At the HSE level, monoclinic Si₄GeSn₃ in P2 (-1.2% axial strain in the [001] direction) shows a volume per atom of 25.3 Å³/atom. At the SevenNet-l3i5+D3(BJ) (machine-learned potential) level, t-LaNbO₄ shows a volume per atom of 14.2 Å³/atom. Measurements on LaNbO4 (C2/c) find a volume of 13.85 Å³/atom (diffraction). At the DD-RSH-CAM level, monoclinic ScAl₃N₄ in Pm (ε_biax = +1% in the (100) plane) shows a calculated Eg (direct) of 5.306 eV. According to GGA-PBEsol, cubic TiNi₄Cu in F4̄3m has a G_Hill of 103.3 GPa, an E_VRH of 265.6 GPa, an elastic tensor component C11 of 318.6 GPa, an elastic tensor component C12 of 150.8 GPa, an elastic tensor component C44 of 118.7 GPa and a Poisson's ratio (Hill) of 0.286. According to WC, tetragonal Cs₂Li₂SSe in P4mm (remark: doubtful) has an electron effective mass of 0.60 m_0. At the r2SCAN+rVV10 level, NbMoSeTe3 in P3m1 (+3% biaxial strain in the (0001) plane) shows a lattice parameter a of 3.669 Å, a unit cell dimension c of 13.64 Å, a calculated density of 6.794 g/cc, an average nearest-neighbor distance of 2.721 Å, a minimum first-shell distance around Nb of 2.628 Å and a longest Nb bond length in the first coordination shell of 2.830 Å. According to GGA-PBEsol, MgTiN2 in Pmmn (remark: doubtful) has an electron effective mass of 0.33 m_0. According to GW (G₀W₀@HSE06), cubic perovskite YAlO₃ in Pm3̄m has a calculated Eg of 5.16 eV. At the HSE level, orthorhombic MnFe in Pmmn shows a calculated Eg of 0.00 eV. According to HISS, trigonal LiLuSTe in P3m1 has a volume per atom of 25.6 Å³/atom. According to LDA (VWN), hexagonal W₂Mo₃N₅ in P6̄m2 has a calculated Eg of 0.00 eV. At the GGA-PBEsol level, tetragonal ZrV₃Ru₄ in P4/mmm shows a net magnetic moment μ of 0.23 μ_B/atom.